Simulation summary

## Ba₃SiSe in P3m1
GGA-PBE results
density: 4.322 g/cm³
mean distance to the nearest neighbour: 3.285 Å
lattice constant a: 5.167 Å

## alpha-GeTe in R3m, under biaxial strain of -1.6% in the (101̄0) plane
GGA-PBE results
calculated band gap: 0.21 eV
experiment: unstrained GeTe (R3m): optical gap 0.8 eV (crystalline, approximate absorption edge, probably Burstein-shifted above the true gap)

## ordered Ge₀.₁₂₅Si₀.₈₇₅ in Amm2, under biaxial strain of -0.5% in the (100) plane
PBE0 results
calculated band gap: 1.78 eV

## ZnTe in P63mc
PET-OMat-S (machine-learned potential) results
volume: 29.6 Å³ per atom
experiment: ZnTe (F-43m): volume 28.22 Å³/atom (diffraction)

## HfTiO4 in I-4m2
GGA-PBEsol results
remark: without LO-TO splitting
top optical phonon: 684 cm⁻¹

## GaInAsCl in R3m
rev-vdW-DF2 results
energy of formation: -0.39 eV per atom

## ordered Zn₀.₂₅Cd₀.₇₅S in Cm, +2% uniaxial strain parallel to [001]
PET-OMat-S (machine-learned potential) results
energy relative to the unstrained cell: 1.701 meV/atom
uniaxial stress, positive in tension: 1.127 GPa

## Ti₄CN₃ in C2/m, under biaxial strain of +1% in the (010) plane
GGA-PBE results
lattice constant a: 10.12 Å
lattice constant b: 3.000 Å
lattice constant c: 5.278 Å
density: 5.167 g/cm³
mean distance to the nearest neighbour: 2.132 Å
shortest distance from Ti to its first shell of neighbours: 2.130 Å

## ordered SbP₁.₅As₀.₅Al in Amm2
revPBE results
remark: doubtful: it includes the strain energy of another functional's geometry
energy of formation: 0.00 eV per atom

## PtNbHfSe₆ in P3m1
r²SCAN results
remark: doubtful: it includes the strain energy of another functional's geometry
energy of formation: -0.95 eV per atom

## CoCu in C2/m
PET-OMat-S (machine-learned potential) results
volume: 11.4 Å³ per atom

## anti-NiAs-type NbN, under biaxial strain of -2% in the (112̄0) plane
r²SCAN results
calculated band gap: 0.00 eV
experiment: unstrained NbN (phase not stated): band gap 0 eV (a metal, no gap)